DFT results

[HSE06] Ni2Pt2TiSi3 in P2: electronic density of states near the Fermi level (within about 0.4 eV) = 0.329 states/eV per atom
[rev-vdW-DF2] InGa4Bi in F-43m: electronic density of states near the Fermi level (within about 0.4 eV) = 0.485 states/eV per atom
[PET-OMAD-S (machine-learned potential)] 6R-CaSi2 in R-3m, neutral Si vacancy (site 1 of 2), 24-atom cell, Si-rich: defect formation energy = 0.44 eV
[PBEsol] Sr2Pt4Ga3Bi in C222, Li substituting for Ga (4-fold site), 1 in 9: substitution energy E_sub = -0.40 eV
[rSCAN] rutile SnO2, Rh substituting for Sn (RhSn), sublattice concentration 1/16: calculated HOMO-LUMO gap = 0.502 eV
[sX-LDA] Mg2Al2Se5 in P-3m1, Zn substituting for Al (ZnAl), sublattice concentration 1/8 (remark: doubtful): net spin magnetic moment per cell = 0.000 Bohr magnetons, largest local magnetic moment (spin contribution) = 0.000 Bohr magnetons
[HSE06] TaNi3 in P6_3/mmc, neutral antisite Ta on the Ni sublattice (TaNi), 24-site supercell, μ_Ni at the Ni-rich limit (remark: doubtful: it includes the strain energy of another functional's geometry): defect formation energy = 3.04 eV
[mBEEF] Ag3Al in C2/c, (0 0 1)-oriented surface, 11.7 Å thick: electronic density of states near the Fermi level (within about 0.2 eV) = 0.289 states/eV per atom
[SevenNet-l3i5 (machine-learned potential)] cubic K2SiF6 in Fm-3m: average volume per atom = 15.6 A^3/atom; vs measured: volume 14.95 Å³/atom (298 K, diffraction)
[HSE06+D3] NbPo2H in R3m, nanosheet, 3 layers thick: calculated bandgap = 1.16 eV
[HSE06] MgMnBi2S4Cl2 in C2/m (remark: not the ground state): a-axis length = 12.61 Å, unit cell dimension b = 3.861 Å, cell parameter along the c axis = 9.521 Å, theoretical density = 4.988 g/cm^3, avg. NN distance rNN = 2.560 Å, cell angle beta (conventional cell) = 89.84 °
[GAM] GdNbO4 in C2/c: calculated widest band gap in the vicinity of the Fermi level = 2.711 eV, calculated HOMO-LUMO gap = 2.711 eV; vs measured: band gap 4.93 eV (monoclinic fergusonite, powder, UV-vis diffuse reflectance)